GGA-PBE gives La<sub>2</sub>Mn<sub>3</sub>AuSi<sub>4</sub> [P-4m2, No. 115] ((001) in-plane biaxial strain of +1.5%) an electronic density of states near the Fermi level (within about 0.2 eV) of 0.673 states/eV per atom, a spin polarisation of the electronic states near the Fermi level of -10.60 % and a highest spin moment of any atom of 2.856 Bohr magnetons.

PET-OMAD-S+D3(BJ) (machine-learned potential) predicts that wurtzite InP ((0001) in-plane biaxial strain of +2%) has a V/N of 25.4 Å3/atom. When unstrained InP (F-43m) is measured, the volume is 25.41 Å³/atom (diffraction).